Simulation summary

DFT-PBE gives a (0001) surface slab of La (about 9 Å thick, with Ca for the outermost La) a workfunction of 2.8 eV.
DFT (r2SCAN) gives the MnNaP(100) surface (space group P4/nmm) (11.1 Å film) (remark: doubtful) a workfunction of 2.9 eV.
MS2 predicts that a two-dimensional crystal of graphite (C) (space group P6<sub>3</sub>/mmc) (3 layers) has a workfunction of 4.1 eV. In experiments on C (graphene, P63/mmc), the work function is 4.5 eV (monolayer, UPS).
DFT-PBEsol predicts that the VHfN<sub>2</sub>(11-20) surface (space group P-6m2) (8.9 Å film) has a workfunction of 3.9 eV.
DFT-PBE predicts that the (010) surface of TiVCo2Si2 (space group P21/m) (3.6 Å film) has a workfunction of 4.6 eV.
DFT-PBE predicts that the ZnZr<sub>2</sub>(100) surface (space group I4/mmm) (6.6 Å film) has a workfunction of 3.8 eV.
DFT-PBE gives the AgCo(11-20) surface (space group R-3m) (6.8 Å film) a workfunction of 4.3 eV.
DFT (r2SCAN) predicts that the MoW<sub>2</sub>(110) surface (space group Cmme) (6.4 Å film) has a workfunction of 4.3 eV.
hybrid DFT (HSE06) predicts that the (001) surface of ε-FeSi (space group P213) (6.6 Å film) (remark: doubtful) has a workfunction of 4.2 eV.
DFT-PBE gives a (110) film of Li2GaPTe (about 10 Å thick (on the ordered crystal's own axes)) a workfunction of 4.6 eV.
DFT-PBEsol predicts that the (11-20) surface of Ge3C (space group P3m1) (3.6 Å film) has a workfunction of 4.4 eV.
DFT-PBEsol gives the La<sub>5</sub>Ca(010) surface (space group C2/m) (3.8 Å film) a workfunction of 2.0 eV.
DFT-PBEsol gives the TiHfN(010) surface (space group Cmmm) (3.7 Å film) a workfunction of 3.8 eV.
DFT-PBEsol gives the ordered Zr<sub>0.5</sub>Ti<sub>0.5</sub>S(110) surface (space group P4mm) (7.4 Å film) a workfunction of 3.2 eV.
DFT (r2SCAN) predicts that a (110) surface slab of WO<sub>2</sub> (about 10 Å thick, with S for the outermost O) has a workfunction of 4.9 eV.
DFT (r2SCAN) gives the (11-20) surface of Zr2CN (space group R-3m) (6.5 Å film) a workfunction of 3.1 eV.
r²SCAN+rVV10 predicts that the body-centered cubic Mo(110) surface (4.5 Å film) has a workfunction of 4.5 eV. Experimentally, it has a work function of 4.95 eV ((110) face).
DFT-PBE predicts that a (110) surface slab of PtAu (about 8 Å thick, with Al for the outermost Au) has a workfunction of 4.9 eV.
DFT-PBEsol predicts that a (10-10) film of Pd (about 9 Å thick, with Ni for the outermost Pd) has a workfunction of 5.0 eV.
WC predicts that the (110) surface of half-Heusler ScPdSb (space group F-43m) (11.1 Å film) has a workfunction of 3.7 eV.
RPBE gives the (10-10) surface of Sc2VN3 (space group P-3m1) (5.2 Å film) a workfunction of 2.4 eV.
DFT (r2SCAN) predicts that a (100) surface slab of WNbO<sub>4</sub> (about 11 Å thick ({110} on the underlying tetragonal axes)) has a workfunction of 4.5 eV.
DFT-PBEsol predicts that the (001) surface of NiB (space group Cmcm) (8.9 Å film) has a workfunction of 5.3 eV.
DFT-PBEsol predicts that the MoSi2-type Al<sub>2</sub>Fe(110) surface (space group I4/mmm) (6.3 Å film) (remark: doubtful) has a workfunction of 4.5 eV.
DFT (LDA) predicts that the (100) surface of MoGeSi (space group Pmn21) (6.7 Å film) has a workfunction of 4.8 eV.
HSEsol gives the PtTiSi(010) surface (space group Pnma) (9.5 Å film) a workfunction of 4.8 eV.
DFT-PBEsol gives the ordered CuIn<sub>0.5</sub>Al<sub>1.5</sub>(110) surface (space group Fmm2) (4.3 Å film) a workfunction of 4.5 eV.
DFT-PBEsol predicts that a (11-20) surface slab of MoB<sub>2</sub> (about 11 Å thick, with Cr for the outermost Mo) has a workfunction of 5.6 eV.
DFT-PBE predicts that the MgGeN<sub>2</sub>(10-10) surface (space group R-3m) (5.1 Å film) has a workfunction of 3.5 eV.
hybrid DFT (HSE06) gives O substituting for N in a sheet of BN (1 in 16) a workfunction of 2.2 eV.
DFT-PBEsol predicts that the Au(001) surface (space group I4/mmm) (8.6 Å film) has a workfunction of 5.0 eV. In the lab, Au (fcc, Fm-3m) shows a work function of 5.47 eV (single crystal, (001) face).
DFT-PBE predicts that a (0001) surface slab of SnCu<sub>3</sub> (about 9 Å thick, with Ga for the outermost Sn) has a workfunction of 4.6 eV.